{"formula": "GeSiO4", "sg": "No. 20", "case": "(110) slab, 10.0-Å-thick slab", "xc": "DFT-PBEsol", "calculated min. direct gap [eV]": 3.843}
{"formula": "NbW3S4Se4", "sg": "No. 6", "case": "neutral Se-site vacancy (V_Se) (site 1 of 4), supercell size: 24 atoms", "xc": "GFN1-xTB (tight binding)", "DOS near EF (about ±0.4 eV) [states/eV per atom]": 0.364}
{"formula": "Mg2GeSiO6", "sg": "R3", "xc": "DFT-PBE", "effective mass of electrons [m0]": 0.39}
{"formula": "CuAl3", "sg": "No. 221", "case": "(111) slab, 9.1-Å-thick slab", "xc": "DFT-PBE", "surface energy γ [J/m²]": 0.75}
{"formula": "MgAg6Zn", "sg": "No. 123", "case": "neutral Mg self-interstitial (Mg_i), supercell size: 32 atoms", "xc": "DFT-PBEsol", "DOS near EF (about ±0.4 eV) [states/eV per atom]": 0.270}
{"formula": "Si3CGe2", "sg": "No. 156", "case": "Ga dopant on a Si site (Ga_Si) (next to 3 C and 1 Ge), (0001) biaxial strain ε∥ = +2.25% (ordered-cell indexing), 16.7% Ga", "xc": "DFT-PBEsol", "lattice parameter a [Å]": 3.724, "unit-cell parameter c [Å]": 9.205, "mean dopant-site bond length (CN = 4) [Å]": 2.287, "ΔV/V (per-atom volumes) [%]": 1.897}
{"formula": "ScIn2Al3Mg3O12", "sg": "No. 8", "xc": "DFT-r2SCAN", "average distance from In to its 6 nearest neighbors [Å]": 2.188, "average distance from Sc to its 6 nearest neighbors [Å]": 2.142}
{"formula": "Mg2Bi3SbO12", "sg": "No. 35", "xc": "HSE03", "remark": "doubtful: it includes the strain energy of another functional's geometry", "formation energy referenced to the P42/mnm phases of MgBi2O6 and MgSb2O6 [meV per atom]": 3.816}
{"formula": "VFeBi", "sg": "No. 216", "xc": "DFT-PBEsol", "vL (polycrystal) [km/s]": 4.321, "speed of sound (shear waves, polycrystal) [km/s]": 1.664, "Debye temperature derived from elastic moduli [K]": 219.6}
{"formula": "rock-salt HfN", "sg": "Fm-3m", "case": "(001) surface, 4.5 Å film", "xc": "DFT-PBE", "remark": "doubtful: it includes the strain energy of another functional's geometry", "surface energy γ [J/m²]": 1.37}
{"formula": "Cd4ZnS3Se2", "sg": "No. 44", "xc": "HSE06+D3(BJ)", "calculated band gap Eg [eV]": 1.82}
{"formula": "CdCl2-type CoCl2", "sg": "R-3m", "case": "sheet, 1 layer", "xc": "rev-vdW-DF2", "E_vac − E_VBM [eV]": 6.38}
{"formula": "cubic CsHgCl3", "sg": "No. 221", "experimental value": "a = 5.45 Å (perovskite, cubic perovskite cell)", "xc": "DFT-PBE", "lattice parameter a [Å]": 5.402, "mass per unit volume [g/cm^3]": 4.634, "mean nearest-neighbour (NN) spacing [Å]": 2.925, "average distance from Hg to its 6 nearest neighbors [Å]": 2.701}
{"formula": "Al4P3As", "sg": "No. 8", "case": "(010) slab, 9.8-Å-thick slab", "xc": "DFT-PBEsol", "calculated band gap Eg [eV]": 0.84}
{"formula": "Ta3Nb2C5", "sg": "R-3m", "xc": "DFT-PBE", "DOS near EF (about ±0.4 eV) [states/eV per atom]": 0.336}
{"formula": "half-Heusler TiFeSb", "case": "(110) slab, 8.3-Å-thick slab", "xc": "BLYP", "DOS near EF (about ±0.2 eV) [states/eV per atom]": 0.755, "spin polarization near the Fermi level [%]": -40.08, "largest on-site spin moment [μ_B]": 1.841}
{"formula": "Cd4TeSe3", "sg": "No. 215", "xc": "vdW-DF-cx", "formation energy from the elements [eV atom⁻¹]": -0.43}
{"formula": "HfVO4", "sg": "No. 113", "case": "(100) slab, 7.0-Å-thick slab", "xc": "WC", "net spin moment [μB/atom]": 0.17}
{"formula": "AlPO4", "sg": "No. 82", "experimental value": "AlPO4 (phase not stated): optical gap 8.1 eV", "xc": "r2SCAN0", "calculated band gap Eg [eV]": 8.66}
{"formula": "Mg5ZnO6", "sg": "C2/m", "case": "(100) surface, 12.7 Å film", "xc": "vdW-DF2", "E_vac − E_VBM [eV]": 5.31}
{"formula": "GaVC2", "sg": "No. 186", "xc": "PET-MAD-S 1.6 (machine-learned potential)", "B0 [GPa]": 172}
{"formula": "NbPS", "sg": "No. 71", "case": "neutral S on the Nb site (S_Nb), supercell size: 30 atoms", "xc": "DFT-PBEsol", "DOS near EF (about ±0.4 eV) [states/eV per atom]": 0.375}
{"formula": "Co3Sn2S2", "sg": "No. 166", "case": "neutral Co on the Sn site (Co_Sn) (6-fold site), 28-atom supercell, referenced to the pure elements", "xc": "PET-OMat-S (machine-learned potential)", "formation enthalpy [eV]": 2.32}
{"formula": "tetragonal ZrOS", "sg": "No. 129", "case": "(100) slab, 3.6-Å-thick slab", "xc": "DFT (LDA)", "electron affinity [eV]": 4.82}
{"formula": "P-AuBr", "case": "2D sheet, 2 monolayers", "xc": "DFT-HSE06", "calculated min. direct gap [eV]": 2.703}
{"formula": "NbMoS4", "sg": "No. 8", "case": "2D sheet, 2 monolayers", "xc": "PBE+D3(BJ)", "work function Φ [eV]": 6.05}
{"formula": "AlAs", "experimental value": "volume 22.67 Å³/atom (diffraction)", "xc": "DFT-PBE", "average volume per atom [Å^3/atom]": 23.6}
{"formula": "RuO2", "case": "(100) thin film, slab thickness of about 11 Å", "xc": "RPBE", "work function Φ [eV]": 5.53}
{"formula": "NiHI", "sg": "No. 194", "case": "(11-20) slab, 11.1-Å-thick slab", "xc": "DFT-PBEsol", "DOS near EF (about ±0.2 eV) [states/eV per atom]": 0.647}
{"formula": "Sr2TiTaO6", "sg": "P4/mmm", "case": "neutral Ta interstitial, 30-atom cell", "xc": "DFT-PBE", "maximum host-atom displacement [Å]": 0.482}
{"formula": "zinc-blende HgTe", "experimental value": "formation enthalpy -32.2 kJ/mol (cubic, 298 K)", "xc": "DFT (LDA)", "remark": "doubtful: it includes the strain energy of another functional's geometry", "formation energy from the elements [eV atom⁻¹]": -0.15}
{"formula": "CuZnS2", "sg": "No. 115", "case": "neutral Zn-site vacancy (V_Zn), supercell size: 32 atoms", "xc": "DFT (LDA)", "DOS near EF (about ±0.4 eV) [states/eV per atom]": 0.634}